compound; symmetry; system; functional; remark; volume [Å³/atom]; observed
CoPtNi2; No. 123; -; DFT-PBEsol; -; 11.7; -
PtAu4In; No. 187; -; MACE-MPA-0 (machine-learned potential); -; 18.5; -
MgPb3SnTe5; R3m; R3m order with 21% unlike pairs; DFT-PBEsol; -; 31.5; -
Hf6NiBi2; P-62m; -; DFT-PBEsol; -; 20.8; -
Y4CoCuS2; No. 38; (001) biaxial strain, ε = +3%; SevenNet-0 (machine-learned potential); -; 21.9; -
UPTe; I4/mmm; -; PET-OMat-S (machine-learned potential); -; 23.3; volume 23.85 Å³/atom (diffraction)
CoPtIr2Ge2Si6; No. 6; (001) biaxial strain, ε = -1%; DFT (r2SCAN); -; 15.1; -
Hg4ZnSe4Te; No. 44; (001) biaxial strain, ε = +1%; DFT-PBEsol; -; 28.9; -
CaMgO4; No. 148; ordered, space group P-1, 50% unlike pairs; DFT (r2SCAN); -; 11.3; -
Mg2InSbO6; No. 146; -; PET-OMAD-S (machine-learned potential); -; 11.3; -
Sc6MnZnN2; No. 155; -; DFT (r2SCAN); -; 17.2; -
cubic CsPbBr3; No. 221; -; r²SCAN-L; -; 41.5; volume 40.45 Å³/atom (diffraction)
TaNb2MoW12; No. 69; -; DFT-PBEsol; -; 15.9; -
wolframite-type ScTaO4; No. 13; -; PET-OMat-S (machine-learned potential); -; 12.0; -
NiPt; Pmma; at 9 GPa; DFT-PBEsol; -; 12.4; -
In4BiAs2Sb; C222; P-4m2 order; MACE-MPA-0 (machine-learned potential); -; 33.8; -
ZnIn2SnP4; Fmm2; -; PET-OMat-S (machine-learned potential); -; 24.8; -
AlGaB4; No. 12; -; SevenNet-l3i5 (machine-learned potential); -; 9.0; -
RuB; No. 71; -; DFT-PBEsol; -; 10.1; -
CrRhPd6; No. 123; -; DFT-PBEsol; doubtful; 14.3; -
Pd8Mn; No. 139; opposite spins on successive (110) layers; DFT-PBEsol; -; 14.4; -
Ni3In2; No. 164; -; DFT-PBEsol; -; 15.2; -
WTa4; No. 12; -; DFT-PBEsol; -; 17.2; -
Ti3Co3NiPtAl2; No. 8; [010] axis strained uniaxially by -3.6%; DFT (r2SCAN); -; 13.1; -
Hf6RhPb2; No. 189; [0001] axis strained uniaxially by -1%; PET-OMAD-S (machine-learned potential); -; 21.1; -
TiW2Re4; No. 107; -; DFT-PBEsol; -; 15.0; -
VCoCd2; No. 123; -; MACE-MPA-0 (machine-learned potential); -; 16.4; -
CS2; P63/mmc; -; rev-vdW-DF2; -; 13.6; -
MgAu4P2; No. 136; -; DFT-PBEsol; -; 17.9; -
Hg3Zn5S5Se3; No. 156; (0001) biaxial strain, ε = -0.5%; DFT (r2SCAN); -; 22.9; -
RbMgInTe2; No. 67; -; vdW-DF3-opt2; -; 40.0; -
Ca2IrRhZn4; No. 38; -; DFT (r2SCAN); -; 18.9; -